At the r2SCAN+D3(BJ) level, InSbSeTe2 (R3m) (at 8 GPa) shows a mean atomic volume of 25.9 Å3/atom.
At the LDA level, Mo3Se4Te2 (No. 8) (under 4.5 GPa pressure) shows a DOS near EF (about ±0.2 eV) of 0.590 states/eV per atom.
At the HSE06 level, ullmannite-type IrBiSe (uniaxially strained by +1.6% along [111]) shows a mean atomic volume of 21.1 Å3/atom.
According to HSE06, InGa3N3Sb (No. 8) has a theoretical band gap Eg of 0.00 eV.
At the BEEF-vdW level, Fe3Co (No. 10) shows a mean atomic volume of 11.7 Å3/atom.
At the PBEsol+SOC level, Ca2OsBiO6 (No. 148) (-3% (0001) biaxial strain) shows a net magnetization of 0.26 μB/atom.
At the r2SCAN+D3(BJ) level, CaMgTi4O10 (Amm2) shows a theoretical Eg^dir of 3.223 eV.
At the r2SCAN+D3(BJ) level, C16H28CuN2O2 (C2/c) (-1.5% biaxial strain in the (100) plane) (remark: doubtful) shows a directionally averaged hole effective mass (harmonic mean) of 5.642 m_0.
At the rSCAN level, cubic SrVO3 (Pm-3m) (+1.5% uniaxial strain along [110]) (remark: doubtful) shows a maximum local spin moment of 0.998 Bohr magnetons.
According to r2SCAN, Zn5Al2 (No. 15) has an average Zn-site bond length (12 nearest neighbors) of 2.776 Å.
At the r2SCAN level, Ni3AgCu2Al2 (No. 47) (fixed Pt3AgCu2Al2 cell) shows a DOS near EF (about ±0.2 eV) of 0.469 states/eV per atom, a modulus of rigidity (Hill average) of 37.10 GPa, a Young's modulus (Voigt–Reuss–Hill average) of 95.48 GPa, a Voigt-Reuss-Hill Poisson ratio ν_VRH of 0.287, an isotropic aggregate VP of 4.252 km s⁻¹ and a transverse acoustic velocity vT in polycrystalline form of 2.324 km s⁻¹.
According to HSE06, Pd2Au3In2 (No. 12) has an elastic-constant Debye temperature TD of 189.9 K.
According to HSE06, CdPb3Se2Te2 (No. 160) has a theoretical band gap Eg of 1.03 eV.
According to rSCAN, BaMgLa2O5 (Immm) has a directionally averaged hole effective mass (harmonic mean) of 2.067 m_0.
At the PBEsol level, CaRuCuSi2 (No. 22) (ordered F222 structure) shows a DOS near EF (about ±0.4 eV) of 0.463 states/eV per atom and an energy per atom referenced to the I-4m2 atomic arrangement of -29.36 meV/atom.
At the r2SCAN level, MgLaNi2In2 (No. 164) shows a DOS near EF (about ±0.2 eV) of 0.737 states/eV per atom.
According to SCAN, Sn3PtS7Te (No. 160) has a directionally averaged hole effective mass (harmonic mean) of 0.897 m_0.
At the rMS-RPBEl level, RbMnSb (No. 129) (remark: not the ground state) shows a DOS near EF (about ±0.2 eV) of 0.411 states/eV per atom, a DOS spin polarization near EF of -68.72 % and a maximum local spin moment of 4.352 Bohr magnetons. Experimentally, RbMnSb (P4/nmm) has an ordered moment of 4.22 μB (powder, for Mn, 9.9 K, neutron diffraction).
According to mBEEF, Rb2CuCrCl6 (No. 164) (up-up-down spin configuration) (remark: doubtful: the run may have ended in a false, metastable or unconverged electronic or spin state) has a maximum local spin moment of 2.980 Bohr magnetons and a ΔE relative to the FM-initialised state of 0.523 meV per Cr atom.
At the PBEsol+DMFT level, Sc2CrNi9 (No. 123) shows a theoretical band gap Eg of 0.00 eV.
At the LDA level, U2RuGa8 (No. 123) (remark: not the ground state; doubtful) shows a maximum local spin moment of 0.712 Bohr magnetons.
According to rSCAN, NiAuSn6 (R-3) has a DOS near EF (about ±0.2 eV) of 0.403 states/eV per atom.
At the mTASK level, WRh2Al (P4/mmm) (+1% biaxial strain in the (100) plane) shows a DOS near EF (about ±0.2 eV) of 0.256 states/eV per atom and an average electron speed at the Fermi level of 7.155 10⁵ m/s.
According to PBEsol, Zn3Mg3Se2Te4 (No. 8) has an average Zn-site bond length (4 nearest neighbors) of 2.568 Å.